Computed values

According to DFT-HSE06, LuSeCl [Pmmn] has a calculated least direct gap of 3.14 eV. At the DFT-PBE level, orthorhombic Os1 Th1 [Cmcm] shows a density of 15.11 g/cm³, a cohesive energy of 7.61 eV/atom and a states at Fermi level of 0.44 per eV per atom. At the DFT-r2SCAN level, rhombohedral La2 Mg17 [R-3m] shows a volume of 25 Å³ per atom. Measurements on La2 Mg17 (P63/mmc) find a volume of 25.05 Å³/atom (diffraction). According to DFT-r2SCAN, monoclinic Cs1 Np2 O7 [P21] has a volume of 18 Å³ per atom. At the DFT-r2SCAN level, hexagonal Be1 Ca1 Pt1 [P63/mmc] (spin polarization neglected) shows a volume of 19 Å³ per atom. At the r2SCAN+rVV10 level, monoclinic Na2 O6 Ru1 Ta1 [P21/c] shows a net moment of 0.0 μB per atom. According to diffusion Monte Carlo on cohesion (with LDA's fixed nodes), cubic Cs1 K2 P1 [Fm-3m] has a cohesive energy by diffusion Monte Carlo of 1.79 eV per atom. At the a test of r2SCAN's magnetic order (no splitting calculated) level, tetragonal Co4 O5 Zn1 [I-4] shows a mean altermagnetic splitting in HSE06 of 0.000 eV.